Calculated properties

Calculations on Zr3TiO8 [I-42m] (+1% biaxial strain in the (001) plane) with rigid-ion Morse (force field) yield a volume of 11.4 Å³/atom.
Calculations on orthorhombic tridymite (silica) [C2221] (+2% biaxial strain in the (001) plane) with PET-MAD-S 1.6 (machine-learned potential) yield a volume of 15.4 Å³/atom. Experiment gives unstrained SiO2 (C2221) a volume of 15.08 Å³/atom (diffraction).
With PET-OMAD-S (machine-learned potential), we obtain for LaAu [Cmcm] (remark: doubtful: it relaxed to a cell whose proportions differ from the given one's by over 8%) a volume of 26.6 Å³/atom.
With DFT-PBEsol, we obtain for In2PAs [Pm] (+0.5% biaxial strain in the (001) plane) a volume of 27.0 Å³/atom.
With DFT-PBE, we obtain for Pb2SSe [R-3m] a volume of 28.5 Å³/atom.
Calculations on ScMn4Al8 [I4/mmm] with DFT-PBE yield a volume of 14.6 Å³/atom. In experiments on it, the volume is 14.99 Å³/atom (diffraction).
With DFT-PBEsol, we obtain for In2BSb3 [P-3m1] a volume of 23.5 Å³/atom.
Calculations on NiSb3 [Im-3] with DFT-PBE yield a volume of 24.8 Å³/atom.
Calculations on LuOs2Si2 [I4/mmm] (-1.5% biaxial strain in the (100) plane) with DFT-PBEsol yield a volume of 15.8 Å³/atom.
Calculations on AlB3N4 [Imm2] (at 1.5 GPa) with rev-vdW-DF2 yield a volume of 9.9 Å³/atom.
Calculations on CaNiP2O7 [P-1] with PBE+U yield a volume of 11.8 Å³/atom. In experiments on it, the volume is 11.32 Å³/atom (diffraction).
Calculations on BaSrTi2O6 [P4/mmm] with rigid-ion Morse (force field) yield a volume of 12.4 Å³/atom.
With PET-OMat-S (machine-learned potential), we obtain for Na2YAuCl6 [Fm-3m] (at 4 GPa) a volume of 27.0 Å³/atom.
With SevenNet-l3i5 (machine-learned potential), we obtain for TaSbO5 [Amm2] (-0.8% uniaxial strain along [010]) a volume of 14.1 Å³/atom.
With GFN1-xTB (tight binding), we obtain for iridium (+0.75% biaxial strain in the (111) plane) a volume of 15.4 Å³/atom. Experimentally, unstrained Ir (Fm-3m) has a volume of 14.15 Å³/atom (diffraction).
With MACE-MPA-0 (machine-learned potential), we obtain for In3PAsN [Pm] a volume of 23.3 Å³/atom.
With DFT-PBE, we obtain for CoNi3Pt8 [Pm-3m] a volume of 16.0 Å³/atom.
With DFT-PBEsol, we obtain for ZrTiN2 [P2/m] (+1.2% uniaxial strain along [001]) a volume of 10.6 Å³/atom.
With revTPSS, we obtain for LiTiTe2 [P-3m1] a volume of 22.9 Å³/atom.
With PET-OMAD-S (machine-learned potential), we obtain for AgB3P3 [Pm] a volume of 16.5 Å³/atom.
With DFT-PBE, we obtain for Pb5SSe4 [I4/mmm] a volume of 29.8 Å³/atom.
With DFT-PBE, we obtain for rock-salt lutetium monoselenide a volume of 22.3 Å³/atom. Measurements on LuSe (Fm-3m) find a volume of 21.67 Å³/atom (diffraction).
With PBE+D3(BJ), we obtain for Cd4Hg2SSe5 [P3m1] (-0.8% biaxial strain in the (11-20) plane) a volume of 28.2 Å³/atom.
With DFT-PBEsol, we obtain for SrHf5 [P2/m] (+2.25% uniaxial strain along [010]) a volume of 24.3 Å³/atom.
Calculations on AlCdInO4 [R3m] with DFT-PBE yield a volume of 12.7 Å³/atom.
With PET-MAD-S 1.6 (machine-learned potential), we obtain for lead dihydride [P42/mnm] (at 16 GPa) (remark: doubtful: it relaxed to a cell whose proportions differ from the given one's by over 8%) a volume of 12.1 Å³/atom.
Calculations on NbTaS2Se2 [P3m1] (-3% biaxial strain in the (0001) plane) with PBE+D3(BJ) yield a volume of 19.0 Å³/atom.
Calculations on Pd2Cu [Cmcm] (at 8 GPa) with DFT-PBEsol yield a volume of 13.1 Å³/atom.
Calculations on ThCr2Si2-type LaPd2As2 with rSCAN yield a volume of 19.5 Å³/atom.
With DFT-PBEsol, we obtain for Al4Te2SeS [Cm] a volume of 23.8 Å³/atom.
With DFT-PBE, we obtain for MgVPCl [P4/mmm] (-0.75% biaxial strain in the (001) plane) a volume of 17.5 Å³/atom.
Calculations on PbFCl-type lanthanum oxychloride (-1.5% biaxial strain in the (001) plane) with AM05 yield a volume of 18.9 Å³/atom. Experimentally, unstrained LaOCl (P4/nmm) has a volume of 19.46 Å³/atom (diffraction).